Computed values

At the r²SCAN0 level, spinel Fe2MnO4 (Fd-3m, no. 227) shows a lattice parameter a of 8.482 Å. When Fe2MnO4 (Fd-3m) is measured, a = 8.5 Å.
At the PBE+D3 level, Ba2RbP5O15 (Pc, no. 7) shows a formation enthalpy of -2.51 eV atom⁻¹.
At the r2SCAN meta-GGA level, orthorhombic alpha-CuSCN shows a V/N of 16.1 Å3/atom. In the lab, it shows a volume of 16.53 Å³/atom (diffraction).
At the HSE06 hybrid DFT level, cubic Tl2Cd2S3O12 shows a V/N of 15.3 Å3/atom. As measured, it has a volume of 14.89 Å³/atom (295 K, diffraction).
According to revPBE, InBiBa2S5 (Cmc21, no. 36) has a formation enthalpy of -1.22 eV atom⁻¹.
According to vdW-DF-cx, Mg7Si4O16H2 (C2, no. 5) has a formation enthalpy of -2.71 eV atom⁻¹.
At the optB86b-vdW level, OsGe2 (C2/m) shows a formation enthalpy of -0.08 eV atom⁻¹.
According to LAK, β-FeSe (P4/nmm) has a computed band gap of 0.97 eV.
According to GGA-PBE, orthorhombic perovskite ScTbO3 has a lattice parameter a of 5.753 Å, a unit-cell parameter b of 7.988 Å and a lattice parameter c of 5.468 Å. As measured, it has a = 5.73, b = 7.916, c = 5.464 Å (orthorhombic perovskite, Pnma setting, powder X-ray diffraction, on the paper's own axes).
According to PBE0, Mn3O4 (I41/amd) (on the r2SCAN+U structure) has a computed minimum direct band gap of 3.56 eV.
At the PBE+D3 level, alpha-SnS (Pnma, no. 62) shows a computed band gap of 0.66 eV. As measured, SnS (Pnma) has a band gap of 1.05 eV (alpha-SnS, orthorhombic Pnma).
According to HSE06 hybrid DFT, MgTe2O5 (Pbcn, no. 60) has a formation enthalpy of -1.47 eV atom⁻¹.